Task: estimate the DFT (PBEsol) result for Rh3Co3Al2 (P-6m2) (remark: doubtful).
Answer: DOS within ~0.2 eV of EF 1.539 states/eV per atom

Q: What does DFT (PBEsol) give for Hf2 Si4 Ti1 Zr1 (Pm) (+3% isotropic strain within the (001) plane)?
A: The DOS within ~0.2 eV of EF is 0.283 states/eV per atom, the total energy per atom referenced to zero strain is 24.57 meV/atom and the ⟨σ∥⟩ (tension positive) is 7.790 GPa.

Q: What does DFT (PBE) give for Ge1 Si2 Sn1 (P3m1) (ε_[11-20] = -1.5%, uniaxial)?
A: The DOS within ~0.2 eV of EF is 0.060 states/eV per atom.

As measured, unstrained NaNiO2 (monoclinic Jahn-Teller distorted layered structure, C2/m) has an ordered moment of 1 μB (powder, for Ni, neutron diffraction).
Q: What does DFT-LDA give for O'3-NaNiO2 (C2/m) (-1.2% isotropic strain within the (001) plane)?
A: The DOS within ~0.2 eV of EF is 0.314 states/eV per atom, the Fermi velocity averaged over the Fermi surface is 1.403 10⁵ m/s, the electron spin polarization in an energy window around EF is 76.24 % and the largest local spin magnetic moment μ_spin is 0.694 μ_B.

Q: What does DFT (PBE) give for Nb3Fe3Ga2C2 (P-4m2)?
A: The DOS within ~0.2 eV of EF is 0.710 states/eV per atom, the electron spin polarization in an energy window around EF is -49.34 % and the largest local spin magnetic moment μ_spin is 2.044 μ_B.

Q: What does DFT (PBE) give for Au1 In1 S2 (P3m1)?
A: The DOS within ~0.2 eV of EF is 0.196 states/eV per atom, the arithmetic mean of the Voigt and Reuss shear moduli is 7.26 GPa, the Young's modulus (Voigt–Reuss–Hill average) is 19.98 GPa, the second-order elastic constant C11 is 85.08 GPa, the second-order elastic constant C12 is 71.13 GPa and the second-order elastic constant C13 is 7.15 GPa.

Q: What does DFT (PBEsol) give for Si3 Y1 (Pm-3m) (10 GPa) (remark: doubtful)?
A: The DOS within ~0.2 eV of EF is 0.447 states/eV per atom.

Q: What does optB88-vdW give for AuGaTe2 (P3m1)?
A: The DOS within ~0.2 eV of EF is 0.349 states/eV per atom.